Calculated properties

We ran r²SCAN on Ni$_2$TiY (space group No. 38) (NM calculation) and found that its bulk modulus is 90 GPa.
When Pt$_{18}$Co$_6$BP$_3$ (space group No. 123) is calculated with r²SCAN, the bulk modulus is 233 GPa.
When layered Li2MnO3 (space group C2/m) is calculated with r2SCAN+rVV10, the bulk modulus is 131 GPa.
When NiGaSn (space group R-3m) is calculated with GGA-PBEsol, the bulk modulus is 102 GPa.
We ran r²SCAN on Sn$_5$Sb$_6$ (space group No. 166) and found that its bulk modulus is 43 GPa.
We ran r2SCAN+U on WFe$_7$Sr$_8$O$_{24}$ (space group No. 221) and found that its bulk modulus is 168 GPa.
When GaSi$_{23}$ (space group No. 223) is calculated with r²SCAN, the bulk modulus is 83 GPa.
We ran r2SCAN+rVV10 on Cd$_2$TlLiSe$_4$ (space group No. 121) and found that its bulk modulus is 41 GPa.
We ran r²SCAN on NiGeSi2P4 (space group I-42m) and found that its bulk modulus is 107 GPa.
When orthorhombic lanthanum chromite is calculated with r²SCAN, the bulk modulus is 186 GPa. When it is measured, the bulk modulus is 188 GPa (high-pressure neutron powder diffraction at room temperature).
We ran r²SCAN on alpha-gallium oxyhydroxide (space group No. 62) and found that its bulk modulus is 141 GPa.
When CdV$_2$O$_6$H$_2$ (space group No. 62) is calculated with r²SCAN, the bulk modulus is 86 GPa.
When Sn$_2$GeO$_6$ (space group No. 60) is calculated with r²SCAN, the bulk modulus is 216 GPa.
We ran r2SCAN+rVV10 on TiTl$_2$O$_5$ (space group No. 15) and found that its bulk modulus is 158 GPa.
We ran r²SCAN on AlZn$_2$AgSe$_4$ (space group No. 121) and found that its bulk modulus is 63 GPa.
When Hf$_3$B$_4$N (space group No. 194) is calculated with r²SCAN, the bulk modulus is 262 GPa.
We ran r²SCAN on AlTe (space group P63/mmc) and found that its bulk modulus is 18 GPa.
We ran r²SCAN on Sn$_3$Ga$_{16}$Zn$_5$As$_{24}$ (space group No. 3) and found that its bulk modulus is 69 GPa.
When TaLu$_3$O$_7$ (space group No. 1) is calculated with r²SCAN, the bulk modulus is 176 GPa.
When Hf$_4$Y$_2$BaTe$_{12}$ (space group No. 12) is calculated with r²SCAN, the bulk modulus is 21 GPa.
We ran r²SCAN on Heusler AlTiRu$_2$ (space group No. 225) and found that its bulk modulus is 226 GPa.
We ran r2SCAN+rVV10 on HfLa$_2$Te$_4$Se (space group No. 62) and found that its bulk modulus is 59 GPa.
When stannite HgCu$_2$SiTe$_4$ is calculated with r2SCAN+rVV10, the bulk modulus is 57 GPa.
When Ba4Ge3O10 (space group C2/c) is calculated with GGA-PBEsol, the bulk modulus is 55 GPa.